{"formula": "La2Co12P7", "sg": "P-6", "xc": "PBE", "highest spin moment of any atom [μB]": 0.840}
{"formula": "sodium ferrite", "sg": "C2/m, monoclinic", "case": "+1.6% biaxial strain in the (100) plane", "lab value": "unstrained NaFeO2 (β, Pna21): ordered moment 4.2 μB (for Fe, 290 K)", "xc": "AM05", "highest spin moment of any atom [μB]": 3.810}
{"formula": "MnCoCaO4", "sg": "Pnma, orthorhombic", "xc": "PBE+U", "highest spin moment of any atom [μB]": 3.810}
{"formula": "CrNaSe2", "sg": "R-3m, rhombohedral", "case": "+1.5% shear strain between [0001] and [1-100]", "lab value": "unstrained CrNaSe2 (R-3m): ordered moment 2.36 μB (for Cr, powder neutron diffraction)", "xc": "PBEsol", "highest spin moment of any atom [μB]": 2.794, "energy relative to the unstrained structure [meV atom⁻¹]": 0.382, "shearing stress [GPa]": 0.422}
{"formula": "delafossite silver chromite", "xc": "PBE0", "highest spin moment of any atom [μB]": 2.895}
{"formula": "chromium tantalate", "sg": "Cmmm, orthorhombic", "case": "-3% biaxial strain in the (001) plane, other dimensions held", "xc": "HSE06", "highest spin moment of any atom [μB]": 2.854}
{"formula": "LaCrO3", "sg": "Pm-3m", "lab value": "LaCrO3 (Pnma): ordered moment 2.45 μB (for Cr, 4.2 K)", "xc": "PBEsol", "remark": "not the ground state", "highest spin moment of any atom [μB]": 2.247}
{"formula": "HgMnS2", "sg": "R3m", "xc": "PBEsol", "remark": "not the ground state", "highest spin moment of any atom [μB]": 4.260}
{"formula": "MnBaSb2", "sg": "I4/mmm, tetragonal", "lab value": "ordered moment 3.95 μB (for Mn, at 4 K, by neutron diffraction, on a single crystal)", "xc": "PBE+U", "highest spin moment of any atom [μB]": 4.387}
{"formula": "VInP2Cl2", "sg": "Pm, monoclinic", "case": "+1% biaxial strain in the (100) plane", "xc": "LDA", "highest spin moment of any atom [μB]": 2.107}
{"formula": "FeTi10Sb5", "sg": "I422, tetragonal", "xc": "PBE", "highest spin moment of any atom [μB]": 1.510}
{"formula": "Zn2Co6BN", "sg": "P4/mmm, tetragonal", "xc": "PBE", "remark": "doubtful", "highest spin moment of any atom [μB]": 0.617}